| Formula | Symmetry | Functional | Remark | Result | observed |
|---|---|---|---|---|---|
| SnP2S6 | R3 | r²SCAN | - | heat of formation -0.36 eV/atom | - |
| Bi4GeTe7 | P-3m1 | PBE | - | theoretical energy band gap 0.65 eV | band gap = 0.21 eV (powder, temperature dependence of resistivity in the intrinsic region) |
| C49 zirconium disilicide | - | LAK | - | shear modulus of a randomly oriented polycrystal 99.7 GPa; effective isotropic Young modulus Y 238 GPa; ν (polycrystalline) 0.192; C11 245 GPa; C12 77.3 GPa; C13 84.1 GPa | Young's modulus = 262.82 GPa (293 K), Poisson's ratio = 0.22 |
| ilmenite sodium bismuthate | R-3 | HSE06, corrected for spin-orbit coupling | - | theoretical smallest direct gap 2.88 eV | - |
| Au2Ti | I4/mmm | rev-vdW-DF2 | - | heat of formation -0.47 eV/atom | - |
| magnesium silicide (Mg2Si) | Fm-3m | BLYP | - | heat of formation -0.24 eV/atom | formation enthalpy = -67 kJ/mol, or -0.23 eV/atom |
| EuKGeS4 | P2_1 | revPBE+D3 | the same as without the splitting, since it is a metal in revPBE+D3 | highest phonon frequency as q → 0 including the nonanalytic term 406 1/cm | - |
| fluorite uranium dioxide | - | rev-vdW-DF2 | - | shear modulus of a randomly oriented polycrystal 93.5 GPa; effective isotropic Young modulus Y 244 GPa; ν (polycrystalline) 0.307; C11 384 GPa; C12 124 GPa; C13 124 GPa | shear modulus = 87.6 GPa (298 K, isotropic average from single-crystal elastic constants), Young's modulus = 180 GPa (ceramic, sintered, 3-10% porosity), Poisson's ratio = 0.324 (fluorite, 296 K, Hill average of measured single-crystal constants, ultrasonic pulse), C11 = 396 GPa (298 K, ultrasonic pulse), C12 = 121 GPa (cubic, single crystal, 298 K) |
| CeTe3 | Cmcm | BEEF-vdW | - | a-axis lattice constant 4.454 angstrom; length of lattice vector b 26.541 angstrom; c 4.456 angstrom | b = 26.02 Å (single crystal, X-ray diffraction, on the paper's own axes) |
| Ti2GeC MAX phase | P6_3/mmc | MS2 | - | heat of formation -0.88 eV/atom | - |
| L10 FePt | P4/mmm | rVV10 | - | longitudinal sound velocity 4.66 km s⁻¹; shear wave velocity 2.48 km s⁻¹; Debye temperature 336 K | FePt (L1_0, P4/mmm): Debye temperature = 340 K (correlated Debye model) |
| ytterbium titanate (Yb2Ti2O7) | Fd-3m | PBEsol | - | bulk modulus K 189 GPa | bulk modulus = 219 GPa (high-pressure X-ray diffraction) |
| rock-salt MnO | Fm-3m | r²SCAN | - | theoretical energy band gap 1.72 eV | band gap = 3.6 eV (298 K) |
| cubic barium zirconate | Pm-3m | BLYP | the highest polar mode's | zone-center transverse-optic mode frequency ωTO 456 1/cm | - |
| rock-salt niobium carbide | - | revPBE+D3 | - | longitudinal sound velocity 8.82 km s⁻¹; shear wave velocity 5.30 km s⁻¹; Debye temperature 781 K | Debye temperature = 637 K (NaCl type, 298 K, diffraction, X-ray Debye-Waller factors) |
| B3 beryllium selenide | - | r2SCAN0 | - | theoretical smallest direct gap 6.56 eV | smallest direct gap = 5.5 eV (zincblende, direct gap at zone centre) |